Crystal	Symmetry	System	Theory	Computed band gap [eV]	experimental value
L12 Ir₃Ti	-	(111) surface plane, 4.4-Å-thick slab	r2SCAN+rVV10	0.00	-
orthorhombic Au₅Cu₆Zn	Immm, #71	(001) surface plane, 17.7-Å-thick slab	HSE06 hybrid DFT	0.00	-
orthorhombic I₃La	Cmcm, #63	two-dimensional (2D) nanosheet, 2 layers thick	HSE06+D3(BJ)	2.87	bulk I3La (Cmcm): band gap = 3.3 eV
hexagonal LaO₃Y	P6/mmm, #191	(101̄1) surface plane, 12.1-Å-thick slab	HSE12	3.96	-
monoclinic NbSe₆W₂	Cm, #8	-	HSE03	0.00	-
monoclinic Pt₂Se₃Te	C2/m, #12	two-dimensional (2D) nanosheet, 2 layers thick	r2SCAN+rVV10	0.29	-
tetragonal Ag₂BaGe₂	I4/mmm, #139	(100) surface plane, 4.6-Å-thick slab	GGA-PBEsol	0.00	-
orthorhombic AuV₅	Cmmm, #65	(100) surface plane, 8.7-Å-thick slab	HSE06 hybrid DFT	0.00	-